Compound	Symmetry	System	Theory	Result	observed
t-Te	-	-	PBEsol+D3	frequency of the lowest Γ-point optical mode (negative values denote imaginary frequencies) 77.87 cm⁻¹	-
Ge1 Si5	Pmma, No. 51	pressurized to 3 GPa	GFN1-xTB (tight binding)	frequency of the lowest Γ-point optical mode (negative values denote imaginary frequencies) 68.45 cm⁻¹	-
thallium indium phosphide TlIn2P3	P3m1, No. 156	+1.5% uniaxial deformation along [1-100]	SevenNet-l3i5 (machine-learned potential)	frequency of the lowest Γ-point optical mode (negative values denote imaginary frequencies) 44.38 cm⁻¹	-
Na3AsS3	R3c	-	SevenNet-0 (machine-learned potential)	frequency of the lowest Γ-point optical mode (negative values denote imaginary frequencies) 60.42 cm⁻¹	-
C2 Ge2 Pb3 Sn1	Pmm2, No. 25	-	MACE-MPA-0 (machine-learned potential)	frequency of the lowest Γ-point optical mode (negative values denote imaginary frequencies) 33.71 cm⁻¹	-
Ba4TlCdSn2 intermetallic	R-3m, No. 166	with the lattice vectors of Ba4HgCdSn2	PBE	frequency of the lowest Γ-point optical mode (negative values denote imaginary frequencies) 33.15 cm⁻¹	-
MgSn3O4	Cm	+1.2% uniaxial strain along [001]	PBE+D3(BJ)	frequency of the lowest Γ-point optical mode (negative values denote imaginary frequencies) 27.18 cm⁻¹	-
B2 N1 P1	-	free-standing 2D crystal	PBEsol	frequency of the lowest Γ-point optical mode (negative values denote imaginary frequencies) 105.1 cm⁻¹	-
AgNbO3	Pm-3m	-	LAK	frequency of the lowest Γ-point optical mode (negative values denote imaginary frequencies) -256.2 cm⁻¹	-
Cd1 S3 Se1 Zn3	Cm, No. 8	-	Stillinger-Weber (force field)	frequency of the lowest Γ-point optical mode (negative values denote imaginary frequencies) 93.57 cm⁻¹	-
Au5Bi intermetallic	R32, No. 155	-	PET-OMat-S (machine-learned potential)	frequency of the lowest Γ-point optical mode (negative values denote imaginary frequencies) 42.26 cm⁻¹	-
Cl3 P3 Sb2 V2	Pmm2, No. 25	-	SevenNet-l3i5 (machine-learned potential)	frequency of the lowest Γ-point optical mode (negative values denote imaginary frequencies) -67.65 cm⁻¹	-
tetragonal zircon BiVO4	-	-	PBE	frequency of the lowest Γ-point optical mode (negative values denote imaginary frequencies) 63.04 cm⁻¹; mean electronic dielectric constant ε_∞ 5.673	-
theta-TaN	P-6m2, No. 187	ε_biax = -1% in the (0001) plane	MACE-MPA-0 (machine-learned potential)	frequency of the lowest Γ-point optical mode (negative values denote imaginary frequencies) 425.8 cm⁻¹	-
rock salt SrTe	-	ε_biax = +0.8% in the (001) plane	LDA	frequency of the lowest Γ-point optical mode (negative values denote imaginary frequencies) 118.3 cm⁻¹	-
MgIn3 intermetallic	Pm-3m, No. 221	-	PET-OMAD-S (machine-learned potential)	frequency of the lowest Γ-point optical mode (negative values denote imaginary frequencies) 63.54 cm⁻¹	-
TiTaAl6 intermetallic	P4/mmm, No. 123	-	EAM (force field)	frequency of the lowest Γ-point optical mode (negative values denote imaginary frequencies) 86.16 cm⁻¹	-
Ge2 Pb1 Si1	P-4m2, No. 115	-	PBEsol	frequency of the lowest Γ-point optical mode (negative values denote imaginary frequencies) 50.10 cm⁻¹	-
antifluorite Mg2Sn	Fm-3m	at 2 GPa	PBEsol	frequency of the lowest Γ-point optical mode (negative values denote imaginary frequencies) 205.4 cm⁻¹	-
manganese iron silicide MnFeSi4	I422, No. 97	-	MACE-MPA-0 (machine-learned potential)	frequency of the lowest Γ-point optical mode (negative values denote imaginary frequencies) 118.2 cm⁻¹	-
potassium sodium zinc fluoride KNaZn2F6	Fm-3m, No. 225	pressurized to 6 GPa	PET-OMAD-S (machine-learned potential)	frequency of the lowest Γ-point optical mode (negative values denote imaginary frequencies) -126.8 cm⁻¹	-
PdCuSnBi intermetallic	Pmm2, No. 25	-	PET-OMat-S (machine-learned potential)	frequency of the lowest Γ-point optical mode (negative values denote imaginary frequencies) 39.20 cm⁻¹	-
zirconium chromium nitride Zr5CrN6	Pmmm, No. 47	-	PET-OMat-S (machine-learned potential)	frequency of the lowest Γ-point optical mode (negative values denote imaginary frequencies) 105.1 cm⁻¹	-
sodium oxide Na2O	Pn-3m, No. 224	with the lattice vectors of Ag2O	PBEsol	frequency of the lowest Γ-point optical mode (negative values denote imaginary frequencies) -150.2 cm⁻¹	-
zirconium titanium nitride Zr4Ti3N7	C2/m, No. 12	-	MACE-MPA-0 (machine-learned potential)	frequency of the lowest Γ-point optical mode (negative values denote imaginary frequencies) 77.33 cm⁻¹	-
rutile GeO2	P4_2/mnm, No. 136	-3.6% uniaxial deformation along [001], cell otherwise fixed	PBEsol	frequency of the lowest Γ-point optical mode (negative values denote imaginary frequencies) 126.2 cm⁻¹; mean electronic dielectric constant ε_∞ 4.155; polarization-averaged long-wavelength refractive index 2.038; optical birefringence (extraordinary minus ordinary) 0.049	unstrained GeO2 (P42/mnm): electronic permittivity 4.4 (along c); unstrained GeO2 (crystalline, 6-coordinated Ge, P42/mnm): refractive index 2.016 (at 589 nm, mean over crystal directions if anisotropic); unstrained GeO2 (hexagonal, P3121): size of the birefringence 0.04
CdSe	Fm-3m	+2.4% uniaxial strain along [111]	PET-OMat-S (machine-learned potential)	frequency of the lowest Γ-point optical mode (negative values denote imaginary frequencies) 73.95 cm⁻¹	-
zinc-blende AlAs	F-43m	-1.5% uniaxial strain along [111]	PBEsol	frequency of the lowest Γ-point optical mode (negative values denote imaginary frequencies) 355.7 cm⁻¹	-
barium lanthanum tantalum oxide Ba2LaTaO6	Pmm2, No. 25	-	PBEsol	frequency of the lowest Γ-point optical mode (negative values denote imaginary frequencies) 32.48 cm⁻¹; mean electronic dielectric constant ε_∞ 4.215; polarization-averaged long-wavelength refractive index 2.053	-
InAlO3	R32	+1.5% uniaxial strain along [0001]	PBEsol	frequency of the lowest Γ-point optical mode (negative values denote imaginary frequencies) 150.0 cm⁻¹; mean electronic dielectric constant ε_∞ 4.129; polarization-averaged long-wavelength refractive index 2.032; optical birefringence (extraordinary minus ordinary) -0.068	-
PtCuAl4 intermetallic	P4/mmm, No. 123	-	EAM (force field)	frequency of the lowest Γ-point optical mode (negative values denote imaginary frequencies) -84.03 cm⁻¹	-
TiTaCo2 intermetallic	Pmm2, No. 25	-	SevenNet-0 (machine-learned potential)	frequency of the lowest Γ-point optical mode (negative values denote imaginary frequencies) 42.94 cm⁻¹	-